Calculated properties

## SrCuFeF₆ (P-31c)
PBE+U results
mean atomic volume: 15.0 A^3/atom

## SrGaSnH (P3m1)
r²SCAN results
mean atomic volume: 22.1 A^3/atom
expt.: volume = 22.59 Å³/atom (diffraction)

## BaZrO₃ (barium zirconate) (I4/mcm)
PET-OMat-S (machine-learned potential) results
mean atomic volume: 15.2 A^3/atom
expt.: BaZrO3 (Pm-3m): volume = 14.73 Å³/atom (diffraction)

## ZnPb₃ (P6₃/mmc)
SevenNet-l3i5 (machine-learned potential) results
mean atomic volume: 28.7 A^3/atom

## Ba₂CaMn₃O₆ (Fmmm)
PBE+U results
mean atomic volume: 16.5 A^3/atom

## Hf₃P₂Se₂S (Amm2), at 6 GPa
PBE results
mean atomic volume: 19.2 A^3/atom

## GeSi₃O₈ (P321)
PBEsol results
mean atomic volume: 16.3 A^3/atom

## Te (tellurium) (Pm-3m), -2.4% equibiaxial strain in (001)
PET-OMAD-S (machine-learned potential) results
mean atomic volume: 30.3 A^3/atom
expt.: unstrained Te (P3121): volume = 33.94 Å³/atom (diffraction)

## ZrNCl (zirconium nitride chloride) (R-3m), -4.5% equibiaxial strain in (0001)
LDA results
mean atomic volume: 15.7 A^3/atom
expt.: unstrained ZrNCl (R-3m): volume = 17.29 Å³/atom (diffraction)

## NiSi2 (Fm-3m)
GFN1-xTB (tight binding) results
mean atomic volume: 15.0 A^3/atom
expt.: volume = 13.17 Å³/atom (diffraction)

## InAlO3 (R32)
MACE-MPA-0+D3(BJ) (machine-learned potential) results
mean atomic volume: 10.7 A^3/atom

## K₂AgCoF₆ (Fm-3m)
PBE results
mean atomic volume: 15.7 A^3/atom

## Hf₂Si₃C₅ (P3m1)
r²SCAN results
mean atomic volume: 12.5 A^3/atom

## Mg₃ZnO₄ (Pm-3m)
LDA results
mean atomic volume: 9.1 A^3/atom

## CoAg (P63/mmc)
LDA results
mean atomic volume: 13.2 A^3/atom

## beta-silicon nitride, ε_[1-100] = +1.2%, uniaxial
PBEsol results
mean atomic volume: 10.5 A^3/atom
expt.: unstrained Si3N4 (P63/m): volume = 10.39 Å³/atom (150 K, diffraction)

## ZnPbSTe (R3m)
LDA results
remark: doubtful: it relaxed to a cell whose proportions differ from the given one's by over 8%
mean atomic volume: 23.6 A^3/atom

## Zn7Se2Te5 (R3m), -2.4% biaxial strain in the (0001) plane
PET-OMat-S (machine-learned potential) results
mean atomic volume: 26.9 A^3/atom

## VWO₅ (Pmn2₁), -1.2% equibiaxial strain in (001)
r²SCAN results
mean atomic volume: 12.7 A^3/atom

## cubic perovskite lead metastannate (Pm-3m)
BLYP results
mean atomic volume: 14.5 A^3/atom
expt.: PbSnO3 (Fd-3m): volume = 15.39 Å³/atom (diffraction)

## In₅Ga₃O₁₂ (P1), +1% equibiaxial strain in (001)
PBE results
mean atomic volume: 11.7 A^3/atom

## ZrN (P63/mmc), +1% uniaxial strain along [0001]
AM05 results
mean atomic volume: 11.8 A^3/atom
expt.: unstrained ZrN (Fm-3m): volume = 11.99 Å³/atom (diffraction)

## HfTaSi₂ (Pmmm)
PET-OMat-S (machine-learned potential) results
mean atomic volume: 16.7 A^3/atom

## HfTi₃O₈ (Pmmm)
PBEsol results
mean atomic volume: 10.9 A^3/atom

## MoSeTe (P63mc)
r2SCAN+D3(BJ) results
mean atomic volume: 22.8 A^3/atom

## Ti₃Fe₅ (Im-3m), -1% equibiaxial strain in (001)
PBEsol results
mean atomic volume: 11.9 A^3/atom

## PdSi (P213)
r²SCAN results
mean atomic volume: 14.2 A^3/atom
expt.: PdSi (Pnma): volume = 14.51 Å³/atom (diffraction)

## PbHf₂SiO₈ (Pm)
PET-OMat-S (machine-learned potential) results
mean atomic volume: 12.0 A^3/atom

## AuRuV2O7 (C2)
PBE results
mean atomic volume: 13.2 A^3/atom

## MgCoO₂ (P3m1)
PBEsol results
mean atomic volume: 11.6 A^3/atom

## InCuO (Pma2), at 2 GPa
PBE results
mean atomic volume: 16.5 A^3/atom

## CuPt-type Ga₂AsSb
PBEsol results
mean atomic volume: 25.6 A^3/atom